Simulation summary

Within the learned potential PET-OMATPES, at its own relaxed structure and not DFT's, vanadium beryllium carbide (VBe$_4$C$_3$) (R$\bar{3}$m, #166) is found to have a volume of the structure optimised with an ML potential alone of 7.32 Å3/atom, an E$_{form}$ (relaxed and evaluated with an ML potential) of -0.311 eV/atom and a ML-predicted energy above hull at the ML-relaxed geometry of 63 meV/atom.
Within DFT-r2SCAN, orthorhombic yttrium monoaluminate is found to have a cell volume per atom of 10.2 Å3/atom. In the lab, YAlO3 (P63/mmc) shows a volume of 12.34 Å³/atom (diffraction).
Ti$_5$ON$_4$ (R$\bar{3}$m, #166) was studied in r²SCAN, harmonic, where its min ω$_{opt}$(Γ) (r2SCAN, < 0 if imaginary) equals 129 cm-1, its r2SCAN wavenumber of the highest optical mode at Γ excluding the non-analytical term equals 594 cm-1, its ω$_{min}$ at cell-doubling q-points (r2SCAN, negative if imaginary) equals 42 cm-1, its most negative vibrational frequency with the r2SCAN meta-GGA (0 if all frequencies are real) equals 0 cm-1, its max. phonon freq. (r2SCAN) equals 606 cm-1 and its mean vibrational frequency from the r²SCAN functional equals 370 cm-1.
NaIBr$_2$ (R$\bar{3}$m, #166) was studied in r²SCAN+rVV10, where its cell volume per atom equals 35.4 Å3/atom.